Measurements on unstrained CrSi2 (P6222) find a smallest direct gap of 0.67 eV (optical absorption). According to GW (G0W0 from HSE06), C40 CrSi2 (uniaxially strained by +4.5% along [11-20], zero transverse strain) has a calculated E_g (direct) of 0.878 eV.

According to optB86b-vdW, InTa3 in Cmmm has an average volume per atom of 18.8 Å³/atom.

At the DFT (PBEsol) level, Cu2HgSnS2Te2 in Fmm2 (remark: without LO-TO splitting) shows an ω_max(Γ) of 283 1/cm.

According to rVV10, Ti4N4At3Br in Fmm2 has an average volume per atom of 21.7 Å³/atom.

At the PBEsol+DMFT level, Co4Al3Ti in Im-3m shows a largest screened d-shell local moment in the paramagnetic phase of 0.179 Bohr magnetons, a maximum instantaneous local moment of a d shell of 1.588 Bohr magnetons and a mass enhancement factor of 1.398.

According to hybrid DFT (HSE06), TiCrAs2 in P-3m1 has a density of states N(E) averaged over approximately E_F ± 0.4 eV of 0.402 states/eV per atom and a largest single-site spin moment (m_max) of 3.336 Bohr magnetons.

According to PET-MAD-S 1.6+D3(BJ) (machine-learned potential), InGeO3 in P-31m (remark: without LO-TO splitting) has an ω_max(Γ) of 759 1/cm.

At the DFT (r2SCAN) level, BSi2P in I-42d shows a bulk modulus of 126 GPa.

At the DFT (r2SCAN) level, NiFeHfSi2 in I-4m2 (under uniaxial strain of -0.8% in the [001] direction) shows a cell parameter a of 3.720 angstrom, a c of 9.551 angstrom, a density of 8.777 g/cm³, an average nearest-neighbor distance of 2.360 angstrom, a shortest Si nearest-neighbour distance of 2.232 angstrom and a longest Si–neighbour distance in the first coordination sphere of 2.309 angstrom.

According to DFT (LDA), LiLaSTe in R-3m has a conduction-band effective mass of 1.13 mₑ.

According to DFT (r2SCAN), Ga3BP4 in R3m (under uniaxial strain of -2% in the [0001] direction) has a calculated energy band gap of 0.93 eV.

According to DFT (r2SCAN), AlCa2LiO4 in I-42m (remark: doubtful) has a directional harmonic mean hole mass ⟨1/m_h*⟩⁻¹ of 6.386 mₑ.

According to DFT (PBEsol), GaTi2N in R3m (using the Ti2AlN cell parameters) has a ρ_ab (phonon-limited, 300 K) of 18.65 micro-ohm cm, a 300 K lattice-scattering resistivity along c of 40.04 micro-ohm cm, a λ_e-ph of 0.257 and a conduction-electron mean free path at 300 K of 7.081 nm.

At the DFT (r2SCAN) level, Y2B2O4SeS in Cm shows a maximum phonon frequency at Γ (simulation cell) of 1503 1/cm and an alloy formation enthalpy from the Cmc21 parent compounds YBO2Se and YBO2S of 5.628 meV atom⁻¹.

At the SOGGA level, SnZrMg4O8 in P2/m shows a formation energy per atom of -2.62 eV/atom.

Measurements on Ba2MnWO6 (Fm-3m) find an ordered moment of 4.5 μB (cubic double perovskite, for Mn, 2 K, neutron powder diffraction). At the hybrid DFT (HSE06) level, double perovskite Ba2MnWO6 in Fm-3m (remark: not the ground state) shows a largest single-site spin moment (m_max) of 4.432 Bohr magnetons.